NaCd2InSe3S (Cm) was studied in PBEsol, where its lowest optical phonon at the zone centre (negative if imaginary) equals 44.04 cm⁻¹.

ordered V2Si0.5Sn0.5C (P-6m2, no. 187) (in the unit cell of V4GaSnC2) was studied in PET-MAD-S 1.6 (machine-learned potential), where its lowest optical phonon at the zone centre (negative if imaginary) equals 90.67 cm⁻¹.

Within PBEsol, lead diselenide (I4/mcm, no. 140) (+1.5% biaxial strain parallel to (001), zero out-of-plane strain) is found to have a lowest optical phonon at the zone centre (negative if imaginary) of -46.57 cm⁻¹.

Within PBEsol, NbSbP2O10 (P4mm, no. 99) (biaxial ε∥ = -0.8%, (001) plane) is found to have a lowest optical phonon at the zone centre (negative if imaginary) of -99.65 cm⁻¹, a mean electronic relative permittivity of 4.045, a long-wavelength refractive index (mean over directions) of 2.011 and a birefringence (extraordinary less ordinary index) of 0.007.

Cu2VS4 (P-42m, no. 111) (biaxial ε∥ = +1.6%, (001) plane) was studied in r²SCAN+D3(BJ), where its lowest optical phonon at the zone centre (negative if imaginary) equals 82.80 cm⁻¹.

Within HSE06, BaMg4Ge2Si (P4/mmm) is found to have a lowest optical phonon at the zone centre (negative if imaginary) of 77.04 cm⁻¹.

Ta2Nb2Pt (Cm, no. 8) (under uniaxial strain of +3.6% in the [010] direction) was studied in PBEsol, where its lowest optical phonon at the zone centre (negative if imaginary) equals 97.99 cm⁻¹.

Within MACE-MPA-0 (machine-learned potential), Sn4Ge7Si (P3m1) is found to have a lowest optical phonon at the zone centre (negative if imaginary) of 29.58 cm⁻¹.

Within MACE-MPA-0 (machine-learned potential), ordered Ba0.5Sr0.5O2 (Cmmm, no. 65) is found to have a lowest optical phonon at the zone centre (negative if imaginary) of -35.14 cm⁻¹.

Si5C (P-6m2, no. 187) (uniaxial ε_[1-100] = -3%, ε⊥ = 0) was studied in r2SCAN, where its lowest optical phonon at the zone centre (negative if imaginary) equals 71.85 cm⁻¹.

Within Stillinger-Weber (force field), CdHg5Te6 (P3m1) (+1.6% uniaxial strain along [0001]) is found to have a lowest optical phonon at the zone centre (negative if imaginary) of 18.95 cm⁻¹.

H2AlCl5 (P1, no. 1) was studied in r²SCAN+D3(BJ) (remark: doubtful: the cells may differ in a second way, such as a distortion that only some of them made, so their differences needn't come from the stated change), where its lowest optical phonon at the zone centre (negative if imaginary) equals 46.10 cm⁻¹.

LuScV2O8 (I-4m2, no. 119) was studied in PBEsol, where its lowest optical phonon at the zone centre (negative if imaginary) equals 92.11 cm⁻¹, its mean electronic relative permittivity equals 4.800, its long-wavelength refractive index (mean over directions) equals 2.191 and its birefringence (extraordinary less ordinary index) equals 0.210.

Al5P4As (I-4m2) (at 4 GPa) was studied in PBEsol, where its lowest optical phonon at the zone centre (negative if imaginary) equals 79.71 cm⁻¹, its mean lattice thermal conductivity at 300 K equals 36.89 W/(m K), its lattice thermal conductivity across the c axis at 300 K equals 42.58 W/(m K) and its mean lattice thermal conductivity at 300 K with a single isotope of each element equals 36.89 W/(m K).

Measurements on unstrained AgGaS2 (I-42d) find an electronic permittivity of 5.7 (optical reflectivity). Measurements on unstrained AgGaS2 (chalcopyrite, I-42d) find a refractive index of 2.4. Within N12, chalcopyrite silver gallium sulfide (I-42d, no. 122) (under uniaxial strain of -1.5% in the [001] direction) is found to have a lowest optical phonon at the zone centre (negative if imaginary) of 39.78 cm⁻¹, a mean electronic relative permittivity of 6.327 and a long-wavelength refractive index (mean over directions) of 2.515.

Within r2SCAN, ordered HgSe0.5Te0.5 (I-42d, no. 122) is found to have a lowest optical phonon at the zone centre (negative if imaginary) of 14.06 cm⁻¹.